PET-OMat-S (machine-learned potential) run on defect chalcopyrite zinc indium telluride, at 3 GPa finished: lowest zone-center optical phonon frequency (negative if imaginary) = 47.55 cm⁻¹
r²SCAN run on tetragonal stannic oxide in P42/nmc finished: lowest zone-center optical phonon frequency (negative if imaginary) = -52.27 cm⁻¹, average high-frequency dielectric constant = 4.749, n_avg (long-wavelength limit, mean over directions) = 2.179 [observed: SnO2 (P42/mnm): electronic permittivity = 4.05 (average over crystal directions); SnO2 (tetragonal, P42/mnm): refractive index = 1.997 (293 K)]
MACE-MPA-0 (machine-learned potential) run on monoclinic Ge2COS in Cc finished: lowest zone-center optical phonon frequency (negative if imaginary) = 92.02 cm⁻¹
r²SCAN run on cubic strontium disilicide in P4132, (111) plane strained biaxially by -4.5%, remaining dimensions unchanged finished: lowest zone-center optical phonon frequency (negative if imaginary) = 72.08 cm⁻¹